{"compound": "CaMgRb2I6", "space_group": "Pm", "method": "r2SCAN+rVV10", "remark": "doubtful", "direction-averaged hole mass mh (harmonic mean) [mₑ]": 1.313}
{"compound": "tetragonal LaAgZnAl₂", "space_group": "I4̄m2", "method": "r2SCAN meta-GGA", "calculated band gap [eV]": 0.00}
{"compound": "orthorhombic Mo₂Sn₃Sb", "space_group": "Fmm2", "method": "HSE06 hybrid DFT", "lowest ω_opt(Γ) (< 0 if imaginary) [cm^-1]": 114.1}
{"compound": "tetragonal ZrO₂", "system": "+3% [100]/[001] shear strain", "method": "r2SCAN meta-GGA", "E_strain [meV/atom]": 0.930, "τ_shear [GPa]": 0.870}
{"compound": "BaLa2Hg3", "space_group": "P4/mmm", "system": "on the lattice of CaLa2Hg3", "method": "HSEsol", "remark": "without LO-TO splitting", "highest optical phonon frequency at Γ [cm^-1]": 106}
{"compound": "tetragonal LuInN₂", "space_group": "I4₁/amd", "method": "DFT-LDA", "lowest ω_opt(Γ) (< 0 if imaginary) [cm^-1]": 120.3}
{"compound": "monoclinic Mg₂Cd₂Zn₂Te₅Se", "space_group": "C2", "method": "r2SCAN meta-GGA", "low-frequency dielectric constant": 9.5}
{"compound": "anti-ThCr2Si2-type Gd₂BiO₂", "system": "(001)-plane biaxial strain: +2%", "method": "GGA-PBEsol", "out-of-plane strain ε⊥ for the (001) orientation [%]": -1.409}
{"compound": "MgCd5S2Te4", "space_group": "P3m1", "method": "PET-OMAD-S (machine-learned potential)", "G_Hill [GPa]": 13.78, "VRH-averaged elastic modulus E [GPa]": 37.37, "second-order elastic constant C11 [GPa]": 61.24, "second-order elastic constant C12 [GPa]": 34.97, "second-order elastic constant C13 [GPa]": 30.99, "second-order elastic constant C33 [GPa]": 72.84}
{"compound": "tetragonal InPtAl₅", "space_group": "P4/mmm", "method": "HISS", "calculated band gap [eV]": 0.00}
{"compound": "tetragonal SrTe₃", "space_group": "P4/mbm", "method": "WC", "direction-averaged hole mass mh (harmonic mean) [mₑ]": 0.221}
{"compound": "MgAgAs-type TiPtGe", "system": "+3% (110) biaxial strain, out-of-plane dimension fixed", "method": "mBEEF", "E_strain [meV/atom]": 36.21, "average in-plane stress (σxx + σyy)/2 (tensile > 0) [GPa]": 10.71}
{"compound": "cubic BaSrAuBi", "space_group": "F4̄3m", "method": "HSE06 hybrid DFT", "calculated band gap [eV]": 0.73}
{"compound": "hexagonal TeO₃", "space_group": "P6₃22", "method": "r2SCANh", "calculated minimum direct band gap [eV]": 1.888}
{"compound": "InPO4", "space_group": "I-4", "method": "SevenNet-0+D3(BJ) (machine-learned potential)", "enthalpy of formation [eV per atom]": -2.00}
{"compound": "rhombohedral Pb₃CdSTe₃", "space_group": "R3m", "method": "HSE06 hybrid DFT", "calculated minimum direct band gap [eV]": 1.144, "direction-averaged hole mass mh (harmonic mean) [mₑ]": 0.288}
{"compound": "pyrite-type SiO2", "space_group": "Pa-3", "system": "at 1.5 GPa", "method": "non-SCC DFTB (tight binding)", "remark": "without LO-TO splitting", "highest optical phonon frequency at Γ [cm^-1]": 898, "observed": "SiO2 (P42/mnm) at ambient pressure: highest zone-centre phonon 966.2 cm⁻¹ (Raman)"}
{"compound": "orthorhombic Ti₄N₃", "space_group": "Cmmm", "method": "PET-OMAD-S (machine-learned potential)", "remark": "without LO-TO splitting", "highest optical phonon frequency at Γ [cm^-1]": 647}
{"compound": "K2Au2ICl3", "space_group": "Cm", "method": "r2SCAN meta-GGA", "transverse elastic wave velocity in the polycrystal [km/s]": 0.827, "θD^el [K]": 83.66}
{"compound": "TaTiGe2", "space_group": "P2/m", "method": "HSE06 hybrid DFT", "enthalpy of formation [eV per atom]": -0.34}
{"compound": "tetragonal TaHf₂W₃", "space_group": "P4/mmm", "method": "HSE06 hybrid DFT", "bulk modulus B0 [GPa]": 199}
{"compound": "CsAuTe", "space_group": "Cmcm", "method": "GGA-PBEsol", "volume per atom [A^3/atom]": 41.3, "observed": "CsAuTe (Pmma): volume 39.55 Å³/atom (diffraction)"}
{"compound": "cubic Ca₃SbBr₃", "space_group": "Pm3̄m", "method": "GGA-PBEsol", "me* [mₑ]": 0.37}
{"compound": "wurtzite BeS", "space_group": "P63mc", "method": "SCAN0", "volume per atom [A^3/atom]": 14.2}